LAK gives W2V2Se3Te5 [P3m1] (spins alternating (0001) planes) a total magnetic moment per atom of 0.00 μB per atom.

LDA gives GeSi<sub>11</sub> [C2, monoclinic] a ΔE<sub>f</sub> of 0.00 eV per atom.

PBEsol predicts that L10 FePd [P4/mmm] (spins alternating (001) planes) has a DOS within ~0.4 eV of E<sub>F</sub> of 1.026 states/eV per atom, a highest spin moment of any atom of 2.905 Bohr magnetons and an energy difference E − E(FM start) of 66.88 meV per Fe atom. In the lab, FePd (P4/mmm) shows an ordered moment of 3.01 μB (for Fe, extrapolated from room temperature to 0 K, by neutron diffraction).

PBEsol gives 4H-silicon carbide (-0.5% isotropic strain within the (0001) plane) a lattice parameter along the a axis of 3.064 Å, a lattice constant c of 10.09 Å, a ρ<sub>calc</sub> of 3.245 g/cc, a mean NN distance of 1.879 Å, a minimum first-shell distance around Si of 1.877 Å and a longest Si–X distance (X = first-shell neighbor) of 1.894 Å. As measured, unstrained SiC (4H, P63mc) has a = 3.08 Å (may contain about 1 at% Al, X-ray diffraction) and a density of 3.208 g/cm³ (288 K).

PBE predicts that Fe<sub>5</sub>CuSe<sub>6</sub> [R-3, rhombohedral] has a ρ<sub>calc</sub> of 7.069 g/cc, a mean NN distance of 2.463 Å, a lattice parameter along the a axis of 6.588 Å, a lattice constant c of 15.31 Å and a ⟨d<sub>NN</sub>⟩ (Fe site, 8-fold coordination) of 2.531 Å.

PET-MAD-S 1.6 (machine-learned potential) predicts that GaBO<sub>2</sub>S [Ima2, orthorhombic] (sheared by +1.2% between the [010] and [001] axes) has a strain energy of 0.182 meV/atom and a σ<sub>shear</sub> of 0.315 GPa.

PBEsol gives In<sub>2</sub>AlP<sub>2</sub>Sb [Imm2, orthorhombic] a V/N of 26.4 A^3/atom.

PBEsol predicts that LaGaGe [I4<sub>1</sub>md, tetragonal] has a ΔE<sub>f</sub> of -0.79 eV per atom.

PBE predicts that AgIn<sub>2</sub> [R3m, rhombohedral] has a DOS within ~0.2 eV of E<sub>F</sub> of 0.392 states/eV per atom and an average electron speed at the Fermi level of 9.616 10⁵ m/s.

PET-OMat-S (machine-learned potential) predicts that Nb6PtAl [P-4m2] has a ΔE<sub>f</sub> of -0.31 eV per atom.

PBE gives calcite-type iron borate (remark: not the ground state) a total magnetic moment per atom of 1.00 μB per atom.

PBE gives ordered Hf<sub>0.5</sub>Ti<sub>0.5</sub>N [P-6m2, hexagonal] (remark: doubtful) an average electron speed at the Fermi level of 4.011 10⁵ m/s.